DFT results

AlB2-type scandium diboride
functional: PBE+D3
bulk elastic modulus: 202 GPa
expt.: bulk modulus = 196 GPa (powder, high-pressure X-ray diffraction)

Sr(NO3)2 (Pa-3)
functional: DFT (r2SCAN)
bulk elastic modulus: 37 GPa
expt.: bulk modulus = 33.66 GPa (293 K, from ultrasonic elastic constants)